Simulation summary

Task: estimate the PBEsol on HSE06 bands+SOC result for As₂SSe₂ (#166).
Answer: basal-plane hole mobility at 300 K 122.1 cm2/V·s, hole mobility μh along [001] at 300 K 108.3 cm2/V·s, average μh in the strain plane at 300 K 122.1 cm2/V·s and p-type carrier mobility at 300 K, perpendicular to the plane of applied strain 108.3 cm2/V·s

Q: What does MVS give for RaSnCl6 (R-3)?
A: The me* is 0.79 m0.

Task: estimate the DFT-HSE06 result for zinc-blende ZnSe (F-43m) (+1.12% shear strain between [110] and [001]).
Answer: calculated band gap Eg 2.40 eV
When ZnSe (F-43m) is measured, the band gap is 2.7 eV (p-type).

Task: estimate the DFT-HSE06 result for TbRu2B2 (I4/mmm).
Answer: calculated band gap Eg 0.00 eV

Q: What does DFT-r2SCAN give for CaMgBi (I4/mmm)?
A: The density of states N(E) averaged over approximately EF ± 0.2 eV is 0.196 states/eV per atom.

Q: What does DFT-PBEsol give for ZnBeB (#216)?
A: The volume per atom is 9.9 A^3/atom.

Task: estimate the DFT (LDA) result for BaCdOSe (P63mc) (-0.75% biaxial strain in the (0001) plane).
Answer: wavenumber of the lowest-lying optical phonon at the Brillouin zone centre (negative if imaginary) 44.36 cm⁻¹, average high-frequency dielectric constant 5.746, n_avg (long-wavelength limit, mean over directions) 2.397 and birefringence Δn (ne − no) -0.278

Task: estimate the DFT-PBEsol result for SnHfCd₂O₆ (#146).
Answer: heat of formation -2.01 eV per atom

Task: estimate the DFT (LDA) result for AuNO₂F₆ (#10) (under 2 GPa).
Answer: calculated direct band gap 1.903 eV

Q: What does DFT-HSE06 give for Al₃CoIr₂Ti₃ (#189) (remark: without LO-TO splitting)?
A: The maximum zone-center phonon frequency (no LO-TO splitting) is 395 cm⁻¹.

Q: What does DFT-r2SCAN give for PbZn3STe3 (R3m)?
A: The crystal density is 5.724 g/cc, the avg. NN distance rNN is 2.597 Å, the a-axis lattice constant is 4.228 Å, the unit-cell parameter c is 45.99 Å and the mean bond length between the Pb site and its 4 nearest neighbours is 3.123 Å.

Q: What does r²SCAN+D3(BJ) give for Br (#69) (under 2 GPa) (remark: without LO-TO splitting)?
A: The maximum zone-center phonon frequency (no LO-TO splitting) is 243 cm⁻¹.
As measured, Br (Cmce) at ambient pressure has a highest zone-centre phonon of 302 cm⁻¹ (Raman spectroscopy).

Q: What does PBEsol+SOC give for Cu₄WHf (#216)?
A: The net magnetic moment μ is 0.00 μB/atom.

Q: What does MS-B86bl give for ScErO₂ (#166)?
A: The net magnetic moment μ is 0.69 μB/atom.

Task: estimate the DFT-PBEsol result for CuNb₅ (#123).
Answer: single-crystal elastic constant C33 270.6 GPa, single-crystal elastic constant C44 31.65 GPa, VRH Poisson's ratio 0.390, isotropic aggregate VP 5.210 km/s, polycrystalline transverse sound velocity 2.211 km/s and θD from elastic constants 292.1 K

Task: estimate the DFT-PBEsol result for Ti4Pt4In2BiSb (I-4).
Answer: heat of formation -0.69 eV per atom